Calculated properties

DFT (LDA) run on carbon dioxide (P6₄22) finished: calculated band gap = 6.37 eV
PBEsol+D3(BJ) run on ordered AlSe₀.₅S₀.₅, 2D sheet (remark: doubtful) finished: hole mass (harmonic mean over directions) = 2.786 m_e
PBE+D3(BJ) run on AuGaSeTe (P-6m2) finished: volume = 27.8 Å³ per atom
PBE+D3(BJ) run on ordered W₀.₅Mo₀.₅S₂ (Pm), (001) plane strained biaxially by -1% (remark: doubtful) finished: mean electron mass = 0.55 electron masses
HSE06@PBE run on omeiite (As₂Os), (010) plane strained biaxially by +1.5% finished: calculated band gap = 1.17 eV [measured: unstrained As2Os (Pnnm): optical gap 0.9 eV (298 K, diffuse reflectance)]
DFT-PBEsol run on AlO₆RuTi₂ (R3) finished: spin polarisation near the Fermi level = 74.71 %, largest spin moment on one atom = 0.350 μB
DFT-PBE run on AsBIn₂P₂ (Imm2) finished: mean electron mass = 0.29 electron masses
PET-OMAD-S (machine-learned potential) run on P₂Se (I4₁/amd) finished: elastic constant C44 = 67.06 GPa, Poisson's ratio (Hill average) = 0.221, longitudinal speed of sound in a polycrystal = 6.039 km/s, transverse speed of sound in a polycrystal = 3.615 km/s, elastic Debye temperature = 464.2 K
SevenNet-l3i5 (machine-learned potential) run on Cd₂Ge₂S₃Te (Pmmm) finished: volume = 22.4 Å³ per atom
DFT-PBE run on CaINNa₂ (P4/mmm), -3% [100] uniaxial strain finished: lattice constant c = 4.757 Å, density = 3.294 g/cm³, mean distance to the nearest neighbour = 2.609 Å, shortest distance from I to its first shell of neighbours = 3.384 Å, longest distance from I to its first shell of neighbours = 3.469 Å, mean transverse strain = 0.553 %
rev-vdW-DF2 run on cooperite (platinum(II) sulfide), (100) plane strained biaxially by +3% finished: volume = 19.4 Å³ per atom [measured: unstrained PtS (P42/mmc): volume 18.36 Å³/atom (diffraction)]
DFT (LDA) run on BiSbTe₃, 2D sheet finished: ionization potential = 5.27 eV